DFT results

Within optB86b-vdW, B2 HoRh is found to have an atomic volume of 19.2 A^3/atom. Measurements on it find a volume of 19.44 Å³/atom (diffraction).
KSi2P3 (C2/c) was studied in PBE0, where its atomic volume equals 22.7 A^3/atom. Measurements on it find a volume of 22.44 Å³/atom (296 K, diffraction).
RhSn2 (I4/mcm) was studied in r²SCAN+D4, where its atomic volume equals 19.5 A^3/atom. As measured, RhSn2 (I4/mcm) has a volume of 19.37 Å³/atom (diffraction).
Within revPBE, CsCl-type ScPd is found to have an atomic volume of 18.6 A^3/atom. Experimentally, it has a volume of 17.69 Å³/atom (diffraction).
Cr2GeC MAX phase (P63/mmc) was studied in hybrid DFT (HSE06), where its atomic volume equals 12.3 A^3/atom.
defect chalcopyrite HgGa2Se4 was studied in DFT (r2SCAN), where its atomic volume equals 26.1 A^3/atom.
Within PBEsol, at 300 K with vibrations, on the crystal relaxed again in that, Ni3P (I-4) is found to have an atomic volume of 10.7 A^3/atom. Experimentally, it has a volume of 10.98 Å³/atom (diffraction).
L21 Ru2MnGa was studied in PBE+D3, where its atomic volume equals 13.1 A^3/atom.